First-principles data

r²SCAN predicts that IrSi(100) (space group P2_1/c, monoclinic) (film 4.2 angstroms in thickness) has an E_surf of 1.62 J m-2.
r²SCAN gives a Bi substitutional on Zr (site 1 of 2) in Zr4SnS8 (space group R-3m, rhombohedral) (site fraction 1/8) a unit cell dimension a of 7.418 Å, a lattice constant c of 20.46 Å, a ⟨d⟩ from the doped site to its 6 NNs of 2.734 Å and a lattice volume change on a per-atom basis of 3.352 %.
HSE predicts that MgCdHgS3(010) (space group Imm2, orthorhombic) (film 6.2 angstroms in thickness) has an E_vac − E_CBM of 3.80 eV.
r²SCAN predicts that Pt7ZnSi2 (space group I4/mmm, tetragonal) has a unit cell dimension a of 3.959 Å and a lattice constant c of 19.41 Å.
HSE gives the neutral N interstitial in CrAl7 (space group Fm-3m, cubic) (32-atom supercell) a density of states within about 0.4 eV of the Fermi energy of 0.304 states/eV per atom, a spin polarisation of the electronic states near the Fermi level of -2.95 % and a largest atomic spin magnetic moment of 3.569 μ_B.
GGA-PBEsol predicts that a neutral Al-on-Mg antisite (next to 12 Mg) in Mg14CuAl (space group P-6m2, hexagonal) (48-atom supercell) has a density of states within about 0.4 eV of the Fermi energy of 0.364 states/eV per atom.
LDA+U gives an Ir substitutional on Hf in t-HfO2 (site fraction 1/8) a M_tot per cell of 1 μ_B and a largest atomic spin magnetic moment of 0.656 μ_B.
In experiments on Ba2IrO4 (I4/mmm), the band gap is 0.11 eV (film, 295 K, optical absorption edge). HISS gives a Cl substitutional on O in Ba2IrO4 (space group P4/mmm, tetragonal) (site fraction 1/16) (remark: not the ground state) a theoretical maximum gap around the Fermi energy of 2.560 eV, a theoretical energy gap between occupied and unoccupied states of 2.560 eV, a M_tot per cell of 11 μ_B and a largest atomic spin magnetic moment of 1.494 μ_B.